First-principles data

Formula & Symmetry & Theory & Result & experimental value \\
\hline
WZ indium monoarsenide & - & PBE & modulus of rigidity (Hill average) 24.37 GPa; E_VRH 62.61 GPa; elastic stiffness coefficient c11 83.57 GPa; elastic stiffness coefficient c12 35.48 GPa; elastic stiffness coefficient c13 25.14 GPa; elastic stiffness coefficient c33 97.39 GPa & InAs (F-43m): shear modulus = 29.5 GPa (isotropic average of measured elastic constants), Young's modulus = 74 GPa \\
B2 TiNi & Pm-3m & MACE-MPA-0 (machine-learned potential) & modulus of rigidity (Hill average) 21.32 GPa; E_VRH 60.85 GPa; elastic stiffness coefficient c11 146.7 GPa; elastic stiffness coefficient c12 134.7 GPa; elastic stiffness coefficient c44 46.24 GPa & Young's modulus = 83 GPa (austenite), C11 = 180 GPa (B2), C12 = 150 GPa (B2), C44 = 40 GPa (B2); TiNi (phase not stated): shear modulus = 27 GPa (parent (austenite) phase) \\
rock-salt germanium(II) selenide & Fm3̄m & LDA & modulus of rigidity (Hill average) 53.78 GPa; E_VRH 128.5 GPa; elastic stiffness coefficient c11 196.0 GPa; elastic stiffness coefficient c12 7.22 GPa; elastic stiffness coefficient c44 36.22 GPa & - \\
ScGaN2 & P4/mmm & PET-OMAD-S (machine-learned potential) & modulus of rigidity (Hill average) 151.1 GPa; E_VRH 368.4 GPa; elastic stiffness coefficient c11 462.0 GPa; elastic stiffness coefficient c12 57.30 GPa; elastic stiffness coefficient c13 140.9 GPa; elastic stiffness coefficient c33 363.8 GPa & - \\
ordered Sc₀.₅In₀.₅N & P4/mmm & PBE & modulus of rigidity (Hill average) 109.2 GPa; E_VRH 269.6 GPa; elastic stiffness coefficient c11 341.4 GPa; elastic stiffness coefficient c12 61.91 GPa; elastic stiffness coefficient c13 113.8 GPa & - \\
tritin tetranitride & I4̄3d & PET-OMat-S (machine-learned potential) & modulus of rigidity (Hill average) 43.87 GPa; E_VRH 113.1 GPa; relative total energy (P63/m phase taken as zero) 19.73 meV atom⁻¹; Poisson's ratio (Voigt–Reuss–Hill average) 0.289; Vickers hardness (empirical model) 6.624 GPa; longitudinal acoustic velocity (polycrystalline average) 4.803 km s⁻¹ & Sn3N4 (γ, spinel, Fd-3m): shear modulus = 64 GPa (nanoindentation), Vickers hardness = 11 GPa \\
Cd₃Hg₃SeTe₅ & P3m1 & PET-OMat-S (machine-learned potential) & modulus of rigidity (Hill average) 13.06 GPa; E_VRH 34.74 GPa; elastic stiffness coefficient c11 53.06 GPa; elastic stiffness coefficient c12 28.16 GPa; elastic stiffness coefficient c13 21.22 GPa; elastic stiffness coefficient c33 59.20 GPa & - \\
Ga₂Tl₂Se₃Te & P3m1 & MACE-MPA-0+D3(BJ) (machine-learned potential) & modulus of rigidity (Hill average) 10.38 GPa; E_VRH 27.59 GPa; elastic stiffness coefficient c11 53.67 GPa; elastic stiffness coefficient c12 22.90 GPa; elastic stiffness coefficient c13 14.60 GPa; elastic stiffness coefficient c33 37.21 GPa & - \\
BaLaCu₂O₆ (barium lanthanum copper oxide) & P4/mmm & PBE & modulus of rigidity (Hill average) 73.23 GPa; E_VRH 187.6 GPa; elastic stiffness coefficient c11 239.3 GPa; elastic stiffness coefficient c12 98.57 GPa; elastic stiffness coefficient c13 91.86 GPa; elastic stiffness coefficient c33 239.7 GPa & - \\
rock-salt LaAs & Fm-3m & PBEsol & modulus of rigidity (Hill average) 42.27 GPa; E_VRH 105.9 GPa; elastic stiffness coefficient c11 169.6 GPa; elastic stiffness coefficient c12 22.30 GPa; elastic stiffness coefficient c44 28.64 GPa & - \\
In3AlP4 & Pmm2 & PBEsol & modulus of rigidity (Hill average) 35.15 GPa; E_VRH 90.57 GPa; Poisson's ratio (Voigt–Reuss–Hill average) 0.288; Vickers hardness (empirical model) 5.308 GPa; longitudinal acoustic velocity (polycrystalline average) 5.254 km s⁻¹ & - \\
intermetallic Ni₃Ag₃Sn₂ & Pmm2 & SevenNet-0 (machine-learned potential) & modulus of rigidity (Hill average) 19.19 GPa; E_VRH 54.06 GPa & - \\
wurtzite aluminium nitride & P6₃mc & LDA & modulus of rigidity (Hill average) 128.2 GPa; E_VRH 317.7 GPa; elastic stiffness coefficient c11 393.9 GPa; elastic stiffness coefficient c12 133.1 GPa; elastic stiffness coefficient c13 102.5 GPa & shear modulus = 137 GPa (ceramic, 298 K), Young's modulus = 350 GPa (typical value), C11 = 410 GPa, C12 = 140 GPa, C13 = 98.9 GPa (single crystal, ultrasonic pulse-echo) \\
face-centered cubic elemental magnesium & - & PET-OMAD-S (machine-learned potential) & modulus of rigidity (Hill average) 16.63 GPa; E_VRH 43.93 GPa; elastic stiffness coefficient c11 54.34 GPa; elastic stiffness coefficient c12 33.99 GPa; elastic stiffness coefficient c44 23.12 GPa; Poisson's ratio (Voigt–Reuss–Hill average) 0.320 & Mg (P63/mmc): Poisson's ratio = 0.291; Mg (hcp, P63/mmc): shear modulus = 17 GPa; Mg (hexagonal, P63/mmc): Young's modulus = 45 GPa \\
Si₃N₂P₂ & P2₁/m & PET-OMat-S (machine-learned potential) & modulus of rigidity (Hill average) 63.29 GPa; E_VRH 156.6 GPa & - \\
NbWNiSi₆ (niobium tungsten nickel silicide) & I4mm & PET-OMat-S (machine-learned potential) & modulus of rigidity (Hill average) 79.95 GPa; E_VRH 208.3 GPa; elastic stiffness coefficient c11 280.1 GPa; elastic stiffness coefficient c12 129.0 GPa; elastic stiffness coefficient c13 85.69 GPa; elastic stiffness coefficient c33 436.9 GPa & - \\
Hf₆CN₅ & P3̄m1 & PET-MAD-S 1.6 (machine-learned potential) & modulus of rigidity (Hill average) 140.5 GPa; E_VRH 349.0 GPa; elastic stiffness coefficient c11 403.9 GPa; elastic stiffness coefficient c12 119.0 GPa; elastic stiffness coefficient c13 155.9 GPa; elastic stiffness coefficient c33 361.5 GPa & - \\
HfAgSi₂ (hafnium silver silicide) & P4/nmm & PET-OMAD-S (machine-learned potential) & modulus of rigidity (Hill average) 68.11 GPa; E_VRH 174.1 GPa; elastic stiffness coefficient c11 206.5 GPa; elastic stiffness coefficient c12 127.9 GPa; elastic stiffness coefficient c13 90.31 GPa; elastic stiffness coefficient c33 167.2 GPa & - \\
zincblende magnesium telluride & - & MACE-MPA-0 (machine-learned potential) & modulus of rigidity (Hill average) 11.60 GPa; E_VRH 31.44 GPa; elastic stiffness coefficient c11 45.27 GPa; elastic stiffness coefficient c12 31.48 GPa; elastic stiffness coefficient c44 16.44 GPa; Poisson's ratio (Voigt–Reuss–Hill average) 0.355 & - \\
ordered Sn₀.₂Ge₀.₁Si₀.₇ & Imm2 & PET-MAD-S 1.6 (machine-learned potential) & modulus of rigidity (Hill average) 42.61 GPa; E_VRH 107.1 GPa; Poisson's ratio (Voigt–Reuss–Hill average) 0.257; Vickers hardness (empirical model) 6.434 GPa; longitudinal acoustic velocity (polycrystalline average) 5.970 km s⁻¹; transverse wave speed c_T in a polycrystalline solid 3.416 km s⁻¹ & - \\
Li2TaSbO6 & R3 & PBEsol & modulus of rigidity (Hill average) 99.60 GPa; E_VRH 239.8 GPa; elastic stiffness coefficient c11 247.4 GPa; elastic stiffness coefficient c12 47.48 GPa; elastic stiffness coefficient c13 91.54 GPa & - \\
L12 Ni₃Pd & - & PET-OMat-S (machine-learned potential) & modulus of rigidity (Hill average) 79.97 GPa; E_VRH 210.1 GPa; elastic stiffness coefficient c11 255.4 GPa; elastic stiffness coefficient c12 153.9 GPa; elastic stiffness coefficient c44 108.5 GPa; Poisson's ratio (Voigt–Reuss–Hill average) 0.314 & - \\
TiTaNb5N7 & I4mm & PET-OMat-S (machine-learned potential) & modulus of rigidity (Hill average) 112.8 GPa; E_VRH 299.9 GPa; elastic stiffness coefficient c11 471.7 GPa; elastic stiffness coefficient c12 308.7 GPa; elastic stiffness coefficient c13 143.2 GPa; elastic stiffness coefficient c33 517.1 GPa & - \\
intermetallic TaMoPt₂ & Pmm2 & MACE-MPA-0 (machine-learned potential) & modulus of rigidity (Hill average) 97.05 GPa; E_VRH 258.3 GPa; Poisson's ratio (Voigt–Reuss–Hill average) 0.331; longitudinal acoustic velocity (polycrystalline average) 4.678 km s⁻¹; transverse wave speed c_T in a polycrystalline solid 2.353 km s⁻¹; Debye temperature derived from elastic moduli 313.1 K & - \\